Computed values

NaBaMnRuO<sub>6</sub> (space group F-43m); r2SCAN; volume 11.5 Å³ per atom
half-Heusler LuNiBi; r2SCAN; net magnetic moment 0.00 μB per atom
BaCuB2O5 (space group C2); r2SCAN; volume 13.2 Å³ per atom [lab value: volume 13.04 Å³/atom (diffraction)]
Rb<sub>2</sub>TiTeS<sub>2</sub> (space group Cmcm); HSEsol; calculated band gap 1.61 eV
TlY2Cl7 (space group P1); HSE06; formation energy -2.24 eV per atom
Tl<sub>3</sub>AsTe<sub>3</sub> (space group R3m); HSE06; calculated band gap 0.73 eV
Ta<sub>9</sub>W<sub>4</sub>Os<sub>3</sub>Se<sub>2</sub> (space group P4mm); r2SCAN+rVV10; density 16.69 g/cm³; energy above competing phases 102 meV/atom; cohesive energy 8.09 eV/atom; states at Fermi level 0.55 per eV per atom
PbBi2S4 (space group R-3m); r2SCAN; formation energy -0.47 eV per atom
Np<sub>2</sub>Se<sub>5</sub> (space group P4<sub>2</sub>/nmc); r2SCAN; largest atomic moment 3.48 μB; magnetisation 0.49 T; size of the spin polarisation at Fermi level 84 %; lead of parallel spins over the best other order 6 meV per magnetic atom
GaAlSiO<sub>4</sub> (space group P6<sub>3</sub>); r2SCAN; density 3.11 g/cm³; energy above competing phases 155 meV/atom; cohesive energy 5.78 eV/atom
europium orthotantalate (space group C2/c); r2SCAN (remark: the magnetic order is undecided); largest atomic moment 5.95 μB; magnetisation 0.92 T; lead of parallel spins over the best other order 0.0 meV per magnetic atom
samarium tantalum oxynitride (space group P2<sub>1</sub>2<sub>1</sub>2<sub>1</sub>); PBE (remark: 4f moments left out); net magnetic moment 0.00 μB per atom
La2ThC2 (space group P-3m1); PBEsol; phonon-limited resistivity at 300 K along the best direction 32.86 μΩ cm; ratio of the highest to the lowest resistivity by direction 4.25; phonon-limited resistivity at 77 K by Ziman's formula 5.75 μΩ cm; rise of the phonon-limited resistivity with temperature at 300 K 0.39 % per K; Drude lifetime of the electrons at 300 K 10.2 fs; plasma energy in PBEsol 3.30 eV
tin thiohypodiphosphate (space group P-1); r2SCAN+rVV10; net magnetic moment 0.00 μB per atom
RhCdH (space group P4/mmm); r2SCAN; bulk modulus 133 GPa
LiSi2B (space group I-42d); PBE; net magnetic moment 0.00 μB per atom
MnCr<sub>2</sub>O<sub>5</sub> (space group P-1); PBE+U; largest atomic moment 3.36 μB; magnetisation 1.25 T; size of the spin polarisation at Fermi level 100 %; lead of parallel spins over the best other order 13 meV per magnetic atom
NaCo2(PO4)2 (space group P1, triclinic); r2SCAN; net magnetic moment 0.00 μB per atom
Mo<sub>3</sub>SeBr<sub>7</sub> (space group P3m1); r2SCAN+U+rVV10; formation energy -0.83 eV per atom
CaCuAs (space group P6<sub>3</sub>/mmc); HSE06; calculated band gap 0.00 eV
Y<sub>2</sub>HgGe<sub>2</sub> (space group P4/mbm); r2SCAN; formation energy -0.77 eV per atom
RbK2AuSi4 (space group P-4m2); r2SCAN+rVV10; calculated band gap 0.20 eV
Li<sub>5</sub>SbSe<sub>4</sub> (space group Immm); r2SCANh; net magnetic moment 0.00 μB per atom
Na4Mg(SCN)6 (space group P-31c); HSE06; calculated band gap 5.41 eV
Y<sub>2</sub>Cr<sub>2</sub>C<sub>3</sub> (space group C2/m); PBE; net magnetic moment 0.00 μB per atom
InCr<sub>5</sub>S<sub>8</sub> (space group C2/m); r2SCAN; volume 18.4 Å³ per atom
ScMnAl (space group Imma); r2SCAN; lead of the best altermagnetic order over the best other 3.3 meV per magnetic atom; mean altermagnetic splitting 0.174 eV; largest altermagnetic splitting 0.97 eV; spin polarisation of a current along its best direction 56 %
alpha-GeSe (space group Pnma); r2SCAN+rVV10; formation energy -0.21 eV per atom [lab value: formation enthalpy -50.3 kJ/mol (298.15 K, fluorine combustion calorimetry)]
BaCaCdSb2 (space group Cmc21); PBE; formation energy -0.90 eV per atom
YSiTe<sub>3</sub> (space group P2<sub>1</sub>/c); r2SCAN; density 5.37 g/cm³; cohesive energy 3.99 eV/atom
TcMnGa2 (space group Fm-3m); r2SCAN; net magnetic moment 0.00 μB per atom
Ru2O5 (space group C2/c); r2SCAN; net magnetic moment 0.00 μB per atom